1. hR6-CaSi2: GGA-PBEsol lattice constant a 3.850 Å, lattice parameter c 29.81 Å, density 2.506 g cm⁻³, avg. NN distance rNN 2.586 Å, min. internuclear distance 2.362 Å; vs lab value: a = 3.856, c = 30.643 Å (6R polytype, hexagonal setting, powder X-ray diffraction with LaB6 standard), density 2.41 g/cm³ (X-ray)